DFT results

Within PBEsol, CaPt5 (P6/mmm) (+2% biaxial strain in the (11-20) plane) is found to have a volume of 18 Å³ per atom. Within EAM (force field), Fe4CoPt3 (I4/mmm, no. 139) is found to have a volume of 12 Å³ per atom. When LaAlO3 (Pm-3m) is measured, the volume is 11.11 Å³/atom (diffraction). Within r2SCAN+D4, LAO (LaAlO3) (Imma, no. 74) is found to have a volume of 11 Å³ per atom. Within GFN1-xTB (tight binding), Si4CGe3 (Amm2) (-1.5% uniaxial strain along [100]) is found to have a volume of 20 Å³ per atom. Within PBEsol, ScAlGa2N4 (Pm) is found to have a volume of 12 Å³ per atom. Within PBE, Pb2SnTiO6 (Fm-3m, no. 225) is found to have a volume of 13 Å³ per atom. In the lab, unstrained Sn2OF2 (C2/m) shows a volume of 18.87 Å³/atom (diffraction). Within LDA, Sn2OF2 (C2/m, no. 12) (-2.25% uniaxial deformation along [001]) is found to have a volume of 17 Å³ per atom. Within PBE, HfTiSi2 (Pmc21, no. 26) ((001) plane strained biaxially by +2%) is found to have a volume of 17 Å³ per atom. SnGe2Si3N8 (Pm, no. 6) (+2% uniaxial deformation along [001]) was studied in PBE+D3(BJ), where its volume equals 12 Å³ per atom. Within PBEsol, Nb2W2Mo (C2/m) (-3% biaxial strain in the (001) plane) is found to have a volume of 16 Å³ per atom. Ba2ZrTiO6 (P4/mmm, no. 123) (-3% uniaxial deformation along [110]) was studied in PET-OMAD-S (machine-learned potential), where its volume equals 13 Å³ per atom. Within PBEsol, CaTi2Pb2 (P4/nmm) is found to have a volume of 25 Å³ per atom. Within PET-OMat-S (machine-learned potential), PbHg4S5 (Imm2, no. 44) ((100) plane strained biaxially by -2%) is found to have a volume of 28 Å³ per atom. In experiments on unstrained ScN (Fm-3m), the volume is 10.94 Å³/atom (diffraction). Within SevenNet-0 (machine-learned potential), rock-salt ScN (Fm-3m) (+4.5% biaxial strain in the (001) plane) is found to have a volume of 12 Å³ per atom. As measured, SrRuO3 (Pnma) has a volume of 12.08 Å³/atom (diffraction). Within SevenNet-0 (machine-learned potential), SRO (SrRuO3) (I4/mcm, no. 140) is found to have a volume of 13 Å³ per atom. Experiment gives unstrained TiSe2O6 (P21/c) a volume of 13.75 Å³/atom (diffraction). Within SevenNet-0 (machine-learned potential), TiSe2O6 (P21/c, no. 14) ((100) plane strained biaxially by +1.5%) is found to have a volume of 15 Å³ per atom.